Ge5SSe2Te2 [Cm], -4.5% biaxial strain in the (001) plane by LDA → cell volume per atom 22.2 Å^3/atom
NbMg2 [Fddd, no. 70] by GGA-PBEsol → near-Fermi-level density of states (DOS, window half-width ≈ 0.4 eV) 0.798 states/eV per atom
InBAsSb [Pmm2, no. 25], -1% (001) biaxial strain by PET-MAD-S 1.6 (machine-learned potential) (remark: doubtful: it relaxed to a cell whose proportions differ from the given one's by over 8%) → energy difference ΔE with respect to the unstrained lattice 1.329 meV atom⁻¹, average in-plane stress (tensile positive) -0.946 GPa
K2Te [Fm-3m] by PBE0@PBE → calculated Eg 3.54 eV
HfZr3O8 [Pmm2], -1.2% uniaxial strain along [001] by GGA-PBEsol → a 3.583 Å, cell parameter along the b axis 7.165 Å, length of lattice vector c 5.102 Å, ρ 7.354 g/cm³, mean NN distance 2.075 Å, d_min(O–first shell) 2.067 Å
ordered BaZr0.5Ti0.5O3 [Fm-3m, no. 225], under an applied pressure of 20 GPa by rigid-ion Morse (force field) → cell volume per atom 12.5 Å^3/atom
ordered Ga0.75In0.25N [Cm, no. 8] by GFN1-xTB (tight binding) → cell volume per atom 13.9 Å^3/atom
PdCoFe [P3m1, no. 156], [0001] axis strained uniaxially by +2% by GGA-PBEsol → a 2.612 Å, length of lattice vector c 6.297 Å, ρ 9.869 g/cm³, mean NN distance 2.506 Å, d_min(Fe–first shell) 2.452 Å, maximum distance from Fe to its first-shell neighbors 2.647 Å
ordered Sc0.75Al0.25N [I4/mmm, no. 139] by r²SCAN (remark: without LO-TO splitting) → top zone-centre optical mode 613 cm-1
1T-RhTe2 [P-3m1] by LDA → cell volume per atom 23.0 Å^3/atom; vs experiment: RhTe2 (Pa-3): volume 22.27 Å³/atom (diffraction)
Ti2NbHf3N6 [C2/m, no. 12] by r²SCAN → ρ 10.37 g/cm³, mean NN distance 2.179 Å, a 9.870 Å, cell parameter along the b axis 4.426 Å, length of lattice vector c 6.249 Å, conventional unit-cell parameter β 108.5 degrees
NiI2 [R-3m], at 3 GPa by rev-vdW-DF2 → cell volume per atom 25.7 Å^3/atom
WVO5 [Pmn2_1, no. 31] by MACE-MPA-0 (machine-learned potential) → lowest zone-center optical phonon frequency (negative if imaginary) 34.78 cm-1
PbSiC2 [P3m1, no. 156], P3m1-type order, 12% pairs of dissimilar atoms by LDA → ΔE relative to the P63mc configuration 40.47 meV atom⁻¹
wurtzite gallium arsenide, -2.4% strain along the [1-100] axis, no transverse cell relaxation by HSE06@PBE → calculated minimum direct energy gap 1.175 eV; vs experiment: unstrained GaAs (sphalerite, F-43m): band gap 1.42 eV (298 K)
zirconium silicon selenide [P4/nmm, no. 129] by GGA-PBE (remark: doubtful) → isotropic shear modulus μ (Hill approximation) 62.15 GPa, VRH-averaged elastic modulus E 154.5 GPa, single-crystal elastic constant C11 201.7 GPa, single-crystal elastic constant C12 84.01 GPa, single-crystal elastic constant C13 76.68 GPa, single-crystal elastic constant C33 96.88 GPa
Ni3PtSi4 [Pmc2_1, no. 26], [100] axis strained uniaxially by +2% by GGA-PBE → cell volume per atom 13.0 Å^3/atom
TiSi2O6 [C2, no. 5], under an applied pressure of 7.5 GPa by GGA-PBE → a 8.798 Å, cell parameter along the b axis 4.645 Å, length of lattice vector c 5.415 Å, ρ 3.002 g/cm³, mean NN distance 1.643 Å, d_min(O–first shell) 1.617 Å
ordered Hf0.4Zr0.2Ti0.4N [I4/mmm, no. 139] by PET-OMat-S (machine-learned potential) → cell volume per atom 11.1 Å^3/atom
ordered Sn0.75Ge0.25S0.25Se1.75, 2D slab, +1% equibiaxial in-plane strain by PBE+D3(BJ) → orientationally averaged effective hole mass (harmonic average) 0.343 m0
Rh2DyEuAs4 [Immm, no. 71] by PBE+U → formation enthalpy -0.90 eV/atom
germanium by GGA-PBEsol → near-Fermi-level density of states (DOS, window half-width ≈ 0.2 eV) 0.019 states/eV per atom
ordered Mg0.5Zn0.5Te [R-3m, no. 166] by rSCAN (remark: doubtful: it includes the strain energy of another functional's geometry) → formation enthalpy -0.56 eV/atom
bixbyite indium oxide, -2% (001) biaxial strain by r²SCAN (remark: doubtful) → orientationally averaged effective hole mass (harmonic average) 3.175 m0
Al2PAs [Pmm2] by GGA-PBEsol → ρ 3.062 g/cm³, mean NN distance 2.406 Å, a 3.944 Å, cell parameter along the b axis 3.944 Å, length of lattice vector c 16.72 Å
SnZrHf2O8 [R3m, no. 160] by SevenNet-l3i5 (machine-learned potential) → cell volume per atom 11.2 Å^3/atom
Al4PAsSb2 [P1] by PET-OMat-S (machine-learned potential) → B0 60 GPa
rocksalt lead selenide [Fm-3m, no. 225], -0.8% (001) biaxial strain by PW91 → cell volume per atom 29.5 Å^3/atom; vs experiment: unstrained PbSe (Fm-3m): volume 28.67 Å³/atom (298 K, diffraction)
InRbS2 [I-42d, no. 122], under an applied pressure of 4.5 GPa by HSE06@PBE → calculated Eg 2.83 eV
CrTaO4 [Cmmm], -3% biaxial strain in the (001) plane, other dimensions held by GGA-PBE → net magnetization 0.50 Bohr magnetons per atom
rhenium [P6_3/mmc, no. 194], +3% strain along the [0001] axis, no transverse cell relaxation by EAM (force field) (remark: without LO-TO splitting) → top zone-centre optical mode 229 cm-1
PtAu4 [Im-3m], on the lattice of PtHg4 by RPBE (remark: doubtful) → near-Fermi-level density of states (DOS, window half-width ≈ 0.2 eV) 0.511 states/eV per atom